According to r²SCAN, tetragonal TiPd2NiGe2 [P-4m2] has a V/N of 15 Å³/atom.
According to PBEsol, rhombohedral CoPd5 [R32] (under 12 GPa pressure) has a V/N of 13 Å³/atom.
At the PET-OMat-S (machine-learned potential) level, hexagonal Y2SnC [P63/mmc] shows a V/N of 23 Å³/atom.
At the PBEsol level, tetragonal Hg2Zn5Te7 [I-4m2] shows a V/N of 30 Å³/atom.
When C12H8Br2CuN4 (P-1) is measured, the volume is 12.29 Å³/atom (298 K, diffraction). According to rVV10, triclinic C12H8Br2CuN4 [P-1] has a V/N of 12 Å³/atom.
At the PET-OMat-S (machine-learned potential) level, trigonal Ta2VWN4 [P3m1] shows a V/N of 10 Å³/atom.
At the r²SCAN level, CeAu2Ga2 [I4/mmm] shows a V/N of 20 Å³/atom.
According to rVV10, triclinic C14H12N2S4 [P-1] (under 2 GPa pressure) has a V/N of 10 Å³/atom.
At the MACE-MPA-0 (machine-learned potential) level, W2CoAg [Pmm2] (at 4 GPa) shows a V/N of 15 Å³/atom.
According to MACE-MPA-0 (machine-learned potential), orthorhombic Y4AsP2Sb [Imma] (Imma configuration, 46% heteroatomic pairs) has a V/N of 25 Å³/atom.
According to HSE06+D3, monoclinic AsCl5 [C2/m] (under 0.5 GPa pressure) has a V/N of 27 Å³/atom.
At the PBEsol level, rhombohedral Y2Ru3Cu [R-3m] (+3.6% biaxial strain parallel to (0001)) shows a V/N of 18 Å³/atom.
Experiment gives unstrained YVO4 (I41/amd) a volume of 13.28 Å³/atom (diffraction). According to PET-OMat-S (machine-learned potential), YVO4 [I41/amd] (+2% biaxial strain in the (100) plane) has a V/N of 14 Å³/atom.
Experiment gives TiN (Fm-3m) a volume of 9.51 Å³/atom (diffraction). According to SCAN+rVV10, cubic TiN [F-43m] has a V/N of 12 Å³/atom.
At the PBEsol level, monoclinic Cs2CaMn2Te4 [C2/m] (+0.8% biaxial strain parallel to (010)) shows a V/N of 35 Å³/atom.
According to rev-vdW-DF2, Co2S [Cmcm] has a V/N of 14 Å³/atom.
According to r2SCAN+D3(BJ), Sn3Pt2Se10 [P-3m1] has a V/N of 24 Å³/atom.
According to rev-vdW-DF2, Cu2BiSbS2Cl4 [Amm2] has a V/N of 21 Å³/atom.
At the BEEF-vdW level, Hg5Se3Te2 [Imm2] shows a V/N of 34 Å³/atom.
Experiment gives TiC (Fm-3m) at ambient pressure a volume of 10.13 Å³/atom (diffraction). According to PBEsol, hexagonal TiC [P63/mmc] (under 8 GPa pressure) has a V/N of 10 Å³/atom.
According to rev-vdW-DF2, monoclinic BiAs2InSe2Te4 [Pm] has a V/N of 29 Å³/atom.
At the r²SCAN level, HfTiAu8Zn6 [Cmmm] shows a V/N of 16 Å³/atom.
According to PET-OMat-S (machine-learned potential), tetragonal Ba2SnBi5 [I4mm] has a V/N of 35 Å³/atom.
When In2Ge2O7 (C2/m) is measured, the volume is 12.73 Å³/atom (300 K, diffraction). At the PBEsol level, tetragonal In2Ge2O7 [P43212] shows a V/N of 12 Å³/atom.